DFT results

* intermetallic Ta₂Ga [#139]: PET-OMat-S (machine-learned potential) C44 101.1 GPa, ν (Hill average) 0.284
* Ga4Al3PAs6 [R3m]: HSE06 hybrid DFT enthalpy of formation -0.5 eV atom⁻¹
* vanadium tin sulfide (VSn₄S₁₀) [#164], keeping the VSn₄Se₁₀ lattice: rVV10 magnetization M 0.1 μB per atom
* zinc cadmium telluride (ZnCdTe₂) [#160]: DFT-LDA cell volume per atom 30 A^3/atom
* TaZnCd2In3 [C2/m]: r2SCAN+rVV10 electronic DOS in a window of about ±0.2 eV centered on the Fermi energy 0.236 states/eV per atom
* NaCl-type GaTe, +0.75% uniaxial strain parallel to [001]: MACE-MPA-0 (machine-learned potential) cell volume per atom 26 A^3/atom; vs observed: unstrained GaTe (C2/m): volume 29.94 Å³/atom (diffraction)
* intermetallic MnFe [#221]: PBEsol+SOC magnetization M 1.5 μB per atom
* Ag [Im-3m], at 5 GPa: r2SCAN-L electronic DOS in a window of about ±0.2 eV centered on the Fermi energy 0.277 states/eV per atom, average Fermi velocity 13.98 10⁵ m/s
* Fe3Co2PtNi2 [Fmmm]: DFT (PBEsol) a-axis length 7.017 Å, lattice constant b 7.161 Å, c lattice constant 7.282 Å, mass density 10.85 g cm⁻³, average nearest-neighbor distance ⟨dNN⟩ 2.507 Å
* lanthanum zirconium silver nitride (LaZrAgN) [#63], biaxial ε∥ = -2%, (100) plane: PET-MAD-S 1.6 (machine-learned potential) cell volume per atom 19 A^3/atom
* Zn2CdSnO4 [Imm2]: r2SCANh calculated E_gap 1.8 eV
* lutetium scandium aluminum oxide (Lu₂ScAlO₆) [#12], -3% uniaxial strain parallel to [010]: r2SCAN meta-GGA hole effective mass (harmonic mean over directions) 1.171 mₑ, total energy per atom referenced to zero strain 8.610 meV per atom, σ_uniaxial (tensile > 0) -8.418 GPa
* CaGe₄O₉ [#5], biaxial ε∥ = -0.5%, (010) plane: MACE-MPA-0 (machine-learned potential) cell volume per atom 13 A^3/atom
* PdRu6Sn4 [P3m1]: DFT (PBEsol) a-axis length 4.393 Å, c lattice constant 10.86 Å, mass density 10.87 g cm⁻³, average nearest-neighbor distance ⟨dNN⟩ 2.613 Å, shortest Sn–neighbor distance in the first coordination shell 2.552 Å, first-shell Sn bond distance (max.) 3.015 Å
* ZnSc₂GeO₆ [#123]: DFT (PBEsol) enthalpy of formation -2.0 eV atom⁻¹
* lithium aluminum boride (LiAl₂B₆) [#191]: RPA@r2SCAN enthalpy of formation -0.2 eV atom⁻¹
* Sc₄SSeTe₄ [#160]: PET-OMat-S (machine-learned potential) (remark: doubtful: it includes the strain energy of another functional's geometry) enthalpy of formation -1.3 eV atom⁻¹
* orthorhombic MoB, -0.8% uniaxial strain parallel to [010]: r2SCAN meta-GGA a-axis length 3.153 Å, lattice constant b 8.428 Å, c lattice constant 3.090 Å, mass density 8.636 g cm⁻³, average nearest-neighbor distance ⟨dNN⟩ 2.083 Å, shortest B–neighbor distance in the first coordination shell 1.848 Å; vs observed: MoB (Cmcm): a = 3.142, b = 8.496, c = 3.072 Å (on the paper's own axes); unstrained MoB (β, Cmcm): density 8.4 g/cm³
* vanadium oxide (V₈O₁₅) [#2], +2.25% uniaxial strain parallel to [010]: r2SCAN meta-GGA magnetization M 0.4 μB per atom
* VSe2 [P-3m1], spins alternating (10-10) planes: vdW-DF-C09 (remark: doubtful) magnetization M 0.0 μB per atom
* intermetallic ScNbRuIn [#99]: RPA@r2SCAN enthalpy of formation -0.3 eV atom⁻¹
* C₈H₆N₂O₂Se₄ [#2], keeping the C₈H₆N₂O₂S₄ lattice: r2SCAN+D4 calculated smallest valence-to-conduction band gap at the same k-point 0.763 eV
* silver thallium titanium sulfide (Ag₃TlTiS₄) [#215]: r2SCAN meta-GGA cell volume per atom 26 A^3/atom
* intermetallic UBi₂ [#129]: r2SCAN meta-GGA (remark: not the ground state) electronic DOS in a window of about ±0.2 eV centered on the Fermi energy 1.475 states/eV per atom, spin polarization P close to the Fermi level 61.36 %, largest on-site spin moment 2.439 Bohr magnetons; vs observed: ordered moment 2.1 μB (for U, 80 K)